DFT results

Crystal & Space group & Case & experiment & Method & Result \\
\hline
GeSiS4 & I-4 & - & - & AMSET without the carriers' screening of phonons (r2SCAN's bands fitted to HSE06's, with spin-orbit coupling) & μ$_h$ (AMSET, 900 K) 1 cm² V⁻¹ s⁻¹; (S²σ)_max for hole doping (AMSET, T = 900 K) 7.3 μW/(cm K²); S (AMSET, p = 10¹⁹ cm⁻³, T = 900 K) 626 μV/K; peak p-type ZT at 900 K with an assumed lattice thermal conductivity 0.58; second-best-axis μ$_p$ at 900 K computed with AMSET 1 cm² V⁻¹ s⁻¹; polar optical phonon scattering rate of holes in the pure crystal at 900 K 517.8 per ps \\
parawollastonite (CaSiO3) & P21/c & - & CaSiO3 (triclinic, P-1): formation enthalpy = -1635 kJ/mol & r2SCAN & E$_{form}$ -3.3 eV per atom \\
CaO3 & Aea2 & - & - & r2SCAN & proportion of the positive part of the thermal expansion coefficient α at 300 K cancelled by phonons with Grüneisen parameter γ < 0, from the r2SCAN functional 2 %; direction-averaged CLTE at 300 K (full QHA with r2SCAN) 14.0 10⁻⁶/K; Young's modulus × (r2SCAN average linear CTE at 300 K)² 13.5 J/(m³ K²) \\
2H-TaS$_2$ & - & - & - & rev-vdW-DF2 & total magnetic moment per atom 0.0 μB/atom \\
Hf-Ni-Al compound Hf$_2$NiAl$_3$ & R-3m & - & - & r2SCAN & B$_0$ 140 GPa \\
BaGa12O19 & P63mc & - & - & HSE06 & calculated direct band gap 4.11 eV; calculated SOC-corrected band gap 4.08 eV \\
Gd2Mo3O12 & C2/c & - & - & a symmetry test for piezoelectricity & maximum piezoelectric energy-harvesting FOM (e$_{31}$,f)²/(ε_0ε_r) 0.0 GPa; hydrostatic piezoelectric coefficient d$_h$ 0.0 pC/N; highest piezoelectric charge constant in shear 0.0 pC/N; k²_max (thickness-shear mode) 0.0 % \\
Mg-Zr-Ru compound MgZr$_5$Ru$_6$ & P-3m1 & spin-orbit: if heavy & - & phonons alone in r2SCAN, at 300 K & ρ$_{ph}$(300 K) from r2SCAN with any SOC correction 8.03 μΩ cm; electronic mean free path ℓ at T = 300 K from r²SCAN, with any spin–orbit coupling correction included 24.6 nm \\
SrZnSn & P63/mmc & - & - & r2SCAN & volumetric mass density 5.33 g/cm³; energy relative to the most stable decomposition products -47 meV/atom; energy of cohesion 2.80 eV per atom; Fermi-level density of states 0.13 per eV per atom \\
Fe$_3$P (iron phosphide) & Fm-3m & - & - & r2SCAN & plasma frequency anisotropy ω$_p$,mid/ω$_p$,max along the principal axes 1; solar-weighted absorptance of a planar surface 42 %; light transmittance τ$_v$ of a layer of thickness 200 nm under daylight illumination 0.00 %; −ε$_1$/ε$_2$ at 555 nm 0.36; R at 555 nm 69 %; polarization-dependent reflectance difference (555 nm) 0 points \\
MgP2 & Pna21 & - & - & r2SCAN & lattice thermal conductivity along the a axis at 300 K from the Boltzmann transport equation with r2SCAN 10.82 W/(m·K); component of the lattice thermal conductivity tensor along b at 300 K (DFT-r2SCAN, BTE) 11.94 W/(m·K); c-axis lattice thermal conductivity at 300 K from the Boltzmann transport equation with r2SCAN 14.94 W/(m·K); MFP below which phonons contribute 50% of κ$_{lat}$ at 300 K (r²SCAN, BTE) 130.9 nm; directionally averaged lattice thermal conductivity κ$_l$ at 300 K for a monoisotopic composition (Peierls–Boltzmann equation, r2SCAN) 12.70 W/(m·K); four-phonon scattering fraction for heat-carrying modes at 300 K from the Boltzmann transport equation with r2SCAN 7.3 % \\
Cu$_2$Nb$_8$O$_{21}$ (copper niobium oxide) & C2/m & - & band gap = 1.65 eV (powder, UV-vis diffuse reflectance) & HSE06 & calculated direct band gap 2.14 eV; calculated SOC-corrected band gap 2.10 eV \\